Simulation summary

formula	symmetry	system	functional	remark	cell volume per atom [A^3/atom]	experiment
CuAg2PO4	P1	under uniaxial strain of -1.6% in the [001] direction	SevenNet-l3i5 (machine-learned potential)	-	13.3	-
lanthanum yttrium silicide LaY3Si4	Amm2	Amm2 chemical order, 50% hetero-pairs	r2SCAN	-	22.9	-
ZrGa intermetallic	Cmcm	-	PET-OMat-S (machine-learned potential)	-	19.5	ZrGa (I41/amd): volume 19.20 Å³/atom (diffraction)
Cd4STe3	R3m	-	rMS-RPBEl	-	33.3	-
Ba3Sr5Mg intermetallic	Imm2	-	PET-OMat-S (machine-learned potential)	-	52.8	-
chalcopyrite SnZnAs2	I-42d	under uniaxial strain of +0.8% in the [110] direction	HSE06	-	25.6	unstrained SnZnAs2 (I-42d): volume 25.04 Å³/atom (diffraction)
zirconium sulfide ZrS3	Cmcm	-	GFN1-xTB (tight binding)	doubtful: it relaxed to a cell whose proportions differ from the given one's by over 8%	19.1	-
Co7PtNi2 intermetallic	P3m1	-	PBEsol	-	11.0	-
K2NiF4-type HfSr2O4	-	-	LDA	-	14.6	-
Nb5Mn4Ru intermetallic	P4/mmm	-	r2SCAN	-	14.5	-
cesium rubidium zinc arsenide Cs2RbZn12As9	Cmmm	-	PBEsol	-	22.3	-
YNi2Cd intermetallic	P63/mmc	-	PBEsol	-	16.9	-
barium calcium selenide BaCa3Se4	P4/mmm	-	PBEsol	-	28.3	-
ZnMg3CsPAs2	Pmm2	-1% isotropic strain within the (010) plane	PBEsol	-	24.2	-
SbCl5	P63/mmc	-	r2SCAN+D3(BJ)	-	30.7	volume 32.43 Å³/atom (diffraction)
MnCd4S4Se	I-4	(110)-layered antiferromagnetic order	r2SCAN	-	25.3	-
palladium nickel silicide PdNi2Si2	I4/mmm	-	r2SCAN	-	13.0	-
R-Nb2O5	C2/m	+1% biaxial strain in the (010) plane	HSE06	-	14.0	unstrained Nb2O5 (C2/m): volume 14.64 Å³/atom (diffraction)
Gd2Pd6In intermetallic	P-3m1	under uniaxial strain of -1.5% in the [0001] direction	r2SCAN	-	18.9	-
Au6ZnGa intermetallic	P-6m2	-	SOGGA11	-	16.9	-
lead sulfide PbS	Cmcm	P = 4 GPa	r2SCAN+rVV10	-	23.9	PbS (Fm-3m) at ambient pressure: volume 25.91 Å³/atom (150 K, diffraction)
Sn2VSSe5	P3m1	-	rev-vdW-DF2	-	23.6	-
NbSbO5	P4/nmm	-	HSE06	-	14.2	-
TaNO	C2/m	+0.8% isotropic strain within the (100) plane	MACE-MPA-0 (machine-learned potential)	-	14.0	unstrained TaNO (C2/m): volume 13.51 Å³/atom (diffraction)
Cd2SSe	Cccm	-	r2SCAN	-	21.7	-
C6H6IP	P21/m	-	r2SCAN+D3(BJ)-ATM	-	13.6	-
indium gallium magnesium sulfide InGaMgS4	R3m	-	r2SCAN	-	21.6	-
chalcopyrite CdSiP2	-	under uniaxial strain of -2.4% in the [110] direction	HSE06	-	21.0	-
Ga4In3SbAs6	R3m	-2% isotropic strain within the (0001) plane	PET-OMAD-S (machine-learned potential)	-	25.2	-
NbW3S3Se5	P3m1	-	r2SCAN+D3(BJ)	-	19.8	-
Mg4PdCu2 intermetallic	R-3m	-	PBEsol	-	17.0	-
CO2-III	Cmce	+1.5% biaxial strain in the (010) plane	PET-MAD-S 1.6+D3(BJ) (machine-learned potential)	-	14.4	unstrained CO2 (Pa-3): volume 14.82 Å³/atom (150 K, diffraction)